Computed values

- titanium(IV) chloride (TiCl$_{4}$) (P2/c), lattice fixed to that of HfCl$_{4}$: vdW-DF-cx (remark: doubtful) m$_{e}$* 4.87 m_e
- IrAl$_{2}$ (P4/mmm), (001) plane strained biaxially by +3%: MACE-MPA-0 (machine-learned potential) average volume per atom 17.9 Å³ per atom
- fluorite cadmium(II) fluoride: DFT-PBEsol (remark: without LO-TO splitting) highest optical phonon frequency at Γ 301 cm⁻¹ [expt.: highest zone-centre phonon 315 cm⁻¹ (300 K, Raman scattering)]
- Ni$_{2}$AsI, isolated sheet: PW91 net magnetization 0.24 μ_B/atom
- Fe$_{6}$PtPd (P4/mmm): PET-OMat-S (machine-learned potential) elastic tensor component C$_{44}$ 69.32 GPa, ν$_{H}$ 0.370, longitudinal acoustic velocity (polycrystalline average) 4.109 km/s, polycrystalline transverse sound velocity 1.864 km/s, θ$_{D}$ from the mean sound velocity 266.2 K
- Br$_{2}$Cl$_{3}$F$_{3}$ (Cm), (001) plane strained biaxially by +1.5%: HSE06@PBE computed smallest valence-to-conduction band gap at the same k-point 3.167 eV
- Sn2Te3S (Cm), -3% biaxial strain in the (010) plane: r²SCAN+D3(BJ) electronic DOS in a window of about ±0.4 eV centered on the Fermi energy 0.398 states/eV per atom, energy relative to the unstrained structure 8.033 meV/atom, mean in-plane stress (negative in compression) -1.354 GPa
- HfZrTi2O8 (Cm): DFT-PBE (remark: doubtful: the cell may not be fully relaxed) m$_{e}$* 0.82 m_e
- BaB$_{2}$ZrO$_{6}$ (R-3), (0001) plane strained biaxially by +2%: HSEsol computed VBM–CBM gap 5.69 eV
- CsSrClI$_{2}$ (P4/mmm): HSE06@PBE computed VBM–CBM gap 4.76 eV
- Ti$_{3}$HfCN$_{3}$ (R3m): PET-OMat-S (machine-learned potential) average volume per atom 10.3 Å³ per atom
- In$_{5}$GaAs$_{6}$ (Pm), (010) plane strained biaxially by +1.5%: DFT-PBE energy relative to the unstrained structure 3.643 meV/atom, mean in-plane stress (negative in compression) 1.507 GPa
- In2Ga2SbBi3 (Pm): revTPSS (remark: doubtful: it includes the strain energy of another functional's geometry) heat of formation 0.01 eV atom⁻¹
- cubic aluminum antimonide, (110) plane strained biaxially by -1.5%: PET-MAD-S 1.6 (machine-learned potential) energy relative to the unstrained structure 4.231 meV/atom, mean in-plane stress (negative in compression) -1.560 GPa
- WSeO$_{6}$ (P4mm), lattice fixed to that of WMoO$_{6}$: DFT-PBEsol (remark: doubtful) electronic DOS in a window of about ±0.2 eV centered on the Fermi energy 0.399 states/eV per atom
- CuCoNi (I4mm): EAM (force field) wavenumber of the lowest-lying optical phonon at the Brillouin zone centre (negative if imaginary) 165.9 cm⁻¹